First-principles data

1. Sc$_4$Ti$_2$Zn$_7$ (space group R3m, rhombohedral): r2SCAN meta-GGA (remark: doubtful) volume 17 Å³/atom
2. Ti$_2$N$_2$Se (space group C2/m, monoclinic): PET-OMat-S (machine-learned potential) volume 13 Å³/atom
3. In3GaAsPSb2 (space group Amm2): PBE0 volume 29 Å³/atom
4. SiSe (space group C2/m, monoclinic): vdW-DF2 volume 28 Å³/atom
5. Co$_2$Cu$_3$AgAl$_4$ (space group Amm2, orthorhombic): r2SCAN meta-GGA volume 14 Å³/atom
6. ZrPtZn2 (space group F-43m): SevenNet-l3i5 (machine-learned potential) volume 17 Å³/atom
7. L12 VNi$_3$: r2SCAN meta-GGA volume 11 Å³/atom [measured: VNi3 (I4/mmm): volume = 11.31 Å³/atom (diffraction)]
8. Cd$_2$OS (space group Cm, monoclinic): r2SCAN+D3(BJ) volume 20 Å³/atom